- Fr₅HF₄ [I4/m, tetragonal], (001) slab, film 6.1 angstroms in thickness: r2SCAN+D4 E_vac − E_CBM 0.37 eV
- La2Pd4Al3Si [P-4m2], neutral Pd vacancy (site 1 of 3), 30-atom cell, from the pure elements: GAM (remark: doubtful: it includes the strain energy of another functional's geometry) ΔE_f 2.50 eV
- LiAlS₂ (lithium aluminum disulfide) [I4̄2d, tetragonal]: revTPSS effective mass of electrons 0.42 m0
- NbCoNiAl [F-43m]: TM density of electronic states g(E) within roughly 0.2 eV on either side of the Fermi level 0.802 states/eV per atom, average band velocity magnitude at E_F 2.534 10⁵ m/s, spin polarization near the Fermi level -55.01 %, highest spin magnetic moment among all atomic sites 1.038 μ_B
- Ca5Zn2Al [Fmmm], neutral Al vacancy, 32-atom cell, from the pure elements: vdW-DF3-opt2 (remark: doubtful: it includes the strain energy of another functional's geometry) ΔE_f 1.09 eV
- ordered CsSrP₀.₅As₀.₅ [P4mm, tetragonal], neutral point defect Vac_Cs (next to 1 P), 24-atom cell, μ_i = μ_i(pure element): vdW-DF2 ΔE_f 1.66 eV
- ZnAu₂Ni [P4mm, tetragonal], (110) slab, film 4.0 angstroms in thickness: SG4 (remark: doubtful: it includes the strain energy of another functional's geometry) surface energy σ 1.39 J m-2
- Cu₃NiCo [Cm, monoclinic]: DFT (LDA) density of electronic states g(E) within roughly 0.4 eV on either side of the Fermi level 0.904 states/eV per atom, spin polarization near the Fermi level -34.98 %, highest spin magnetic moment among all atomic sites 1.438 μ_B
- InPt₆Mg₅ [Immm, orthorhombic]: SevenNet-l3i5 (machine-learned potential) E_form -0.83 eV atom⁻¹
- TaHf₂S₅Te [Cm, monoclinic]: DFT (LDA) theoretical E_g 0.00 eV
- hexagonal lanthanum(III) oxide, point defect Eu_La, on 1 of 18 sublattice sites: DFT-PBEsol total spin magnetic moment of the cell 6 μ_B, highest spin magnetic moment among all atomic sites 6.047 μ_B
- Zn₅Cu₄Ba₂ [C2/m, monoclinic]: DFT-HSE06 density of electronic states g(E) within roughly 0.4 eV on either side of the Fermi level 0.392 states/eV per atom
- In2Se, (001) film, about 9 Å thick, with Li for the outermost In: DFT-HSE06 theoretical E_g 0.00 eV
- orthorhombic magnesium germanium nitride, point defect As_Mg, with 25% arsenic: DFT (LDA) theoretical largest gap near E_F 0.543 eV, theoretical occupied-unoccupied gap 0.000 eV [measured: MgGeN2 (Pna21): band gap = 4.28 eV (film, optical transmittance)]
- PdNbSi [Pnma, orthorhombic], (110) slab, film 4.9 angstroms in thickness: r2SCAN+rVV10 (remark: doubtful: it includes the strain energy of another functional's geometry) surface energy σ 2.51 J m-2
- Ta₄SrO₁₁ [P6₃22, hexagonal], point defect Cr_Ta (site 1 of 2), on 1 of 8 sublattice sites: DFT-PBEsol theoretical occupied-unoccupied gap 0.103 eV